Computed values

Formula, Space group, System, experiment, Functional, Remark, Result
3R-MoSe2, "R3m, no. 160", (0001) plane strained biaxially by +0.75%, "MoSe2 (phase not stated): hole mass = 0.67 m_e (monolayer, spin-resolved, lighter of two spin-split valence bands)", DFT-LDA, -, direction-averaged hole mass mh (harmonic mean) 0.844 m₀; E_strained − E_unstrained 1.445 meV per atom; average in-plane stress (σxx + σyy)/2 (tensile > 0) 1.680 GPa
Ruddlesden–Popper Li2SrNb2O7, "Cmcm, no. 63", -1% strain applied along the [010] axis, unstrained Li2SrNb2O7 (Cmcm): volume = 11.74 Å³/atom (diffraction), DFT (PBEsol), -, mean atomic volume 12 Å3/atom
W3NbS4Te4, Pm, -, -, r²SCAN+D3(BJ), -, mass per unit volume 7.884 g/cm^3; average nearest-neighbor distance 2.555 Å; lattice parameter a 5.983 Å; unit cell dimension b 3.353 Å; c 13.47 Å; conventional unit cell angle β 90.17 deg
bcc Au, -, -, -, PBE+D3(BJ)+SOC, -, average Fermi velocity 13.48 10⁵ m/s
Sn2CSi, R3m, -, -, DFT (PBEsol), -, heat of formation 0.6 eV/atom
SnSiO4, "P21, no. 4", "+1.8% shear, axes [100] and [010]", -, MACE-MPA-0 (machine-learned potential), -, E_strained − E_unstrained 0.332 meV per atom; τ_shear 0.374 GPa
potassium titanium oxide (KTiO3), "P4mm, no. 99", -, -, r²SCAN+rVV10, -, average DOS within approximately ±0.2 eV of the Fermi level 0.511 states/eV per atom
cesium mercury sulfide (Cs2HgS), "Fm-3m, no. 225", -, -, PET-OMAD-S+D3(BJ) (machine-learned potential), -, mean atomic volume 33 Å3/atom
intermetallic CuAl, "P-6m2, no. 187", -1.5% strain applied along the [0001] axis, unstrained CuAl (C2/m): volume = 14.03 Å³/atom (diffraction), DFT-LDA, -, mean atomic volume 13 Å3/atom
CuIn2SbS2, "I-4m2, no. 119", -, -, LAK, doubtful: it includes the strain energy of another functional's geometry, heat of formation -0.5 eV/atom
intermetallic Ni2AgCuAl2, "Amm2, no. 38", (001) plane strained biaxially by +3.6%, -, DFT (PBEsol), -, distance from Al to its farthest first-shell neighbor 3.162 Å; perpendicular strain ε⊥ along the (001) normal -1.917 %
Mg4SnSiO8, P2/m, -, -, rigid-ion Morse (force field), -, Hill-averaged shear modulus GH 76.13 GPa; Hill-averaged Young's modulus 196.6 GPa; VRH Poisson's ratio 0.291; aggregate compressional wave velocity VP 7.758 km s⁻¹; aggregate shear-wave velocity VS 4.210 km s⁻¹; Debye temperature from elastic constants 643.3 K
barium bismuth niobium oxide (Ba2BiNbO6), "Pmm2, no. 25", -, -, SevenNet-0 (machine-learned potential), -, mean atomic volume 18 Å3/atom
TiSiO4, "Pmn21, no. 31", in the SnSiO4 lattice, -, r2SCAN meta-GGA, -, calculated direct band gap 2.196 eV
Na2H2AsI, "Pm, no. 6", -, -, DFT (PBE), -, d_avg (As site to first-shell neighbours) 1.550 Å
tin silicide (SnSi11), "C222, no. 21", "(001) biaxial strain, ε∥ = +1.6%, ε⊥ = 0", -, GFN1-xTB (tight binding), -, average DOS within approximately ±0.4 eV of the Fermi level 0.517 states/eV per atom; E_strained − E_unstrained 7.364 meV per atom; average in-plane stress (σxx + σyy)/2 (tensile > 0) 4.109 GPa
tantalum vanadium oxide (TaVO5), "P21/m, no. 11", +1% strain applied along the [100] axis, -, DFT (PBEsol), -, calculated energy band gap 1.6 eV
RbMg2AsSe, "I-4m2, no. 119", (001) plane strained biaxially by -1.5%, -, DFT (PBEsol), -, E_strained − E_unstrained 3.295 meV per atom; average in-plane stress (σxx + σyy)/2 (tensile > 0) -1.117 GPa
GeSc2SeTe3, Imm2, -, -, PET-OMat-S (machine-learned potential), -, mean atomic volume 28 Å3/atom
scandium indium oxide (ScInO3), "R3c, no. 161", "(10-10) biaxial strain, ε∥ = +1%, ε⊥ = 0", -, HSEsol, -, calculated energy band gap 4.2 eV
W2MoO9, Cmmm, -2.25% biaxial strain in the (001) plane, -, HSE06@PBE, -, calculated direct band gap 2.736 eV
copper zirconium tungsten oxide (Cu2ZrWO6), "R-3, no. 148", -, -, DFT (PBEsol), doubtful, direction-averaged hole mass mh (harmonic mean) 2.227 m₀
NiSn4, Ccce, -, -, vdW-DF, -, heat of formation 0.0 eV/atom
yttrium scandium aluminum nitride (YScAlN3), "Imm2, no. 44", at a pressure of 12 GPa, -, DFT (PBE), -, direction-averaged hole mass mh (harmonic mean) 0.389 m₀